Calculated properties

We ran r2SCAN+rVV10 on Hg2AgBSe4(110) surface in I-4, no. 82 and found that its surface energy is 0.49 J/m².

When TlNi2Pr2(010) surface in Cmmm, no. 65 is calculated with DFT (r2SCAN), the adsorption energy of F by r2SCAN is -2.523 eV.

We ran r2SCAN+D4 on AgBi4Te6I in P3m1 (no spin) and found that its volume is 34.5 Å³ per atom.

We ran the study of doping limits (r2SCAN, against HSE06's band edges) on bixbyite indium sesquioxide in Ia-3, no. 206 and found that its n-type doping limit below the conduction-band bottom is -2.19 eV and its p-type doping limit above the valence-band top is 0.94 eV.

Experiment gives Gd2SiO5 (P21/c) a density of 6.71 g/cm³ (298 K, Ce-activated). When Gd2SiO5 (gadolinium orthosilicate) in P2_1/c, no. 14 is calculated with r2SCAN+rVV10, the density is 6.85 g/cm³, the energy above competing phases is -44 meV/atom and the cohesive energy is 7.08 eV/atom.

When Ti3MgC in Pm-3m, no. 221 (spin-unpolarized) is calculated with DFT (r2SCAN), the density is 3.90 g/cm³, the cohesive energy is 5.06 eV/atom and the states at Fermi level is 0.563 per eV per atom.

When Mg2C3 (C2/m) is measured, the bulk modulus is 103 GPa (powder, X-ray diffraction in a diamond anvil cell). We ran DFT (r2SCAN) on Mg2C3 in C2/m and found that its bulk modulus is 117 GPa.

We ran DFT (r2SCAN) on Ti2LiS4 in C2/m, no. 12 and found that its formation energy is -1.61 eV per atom.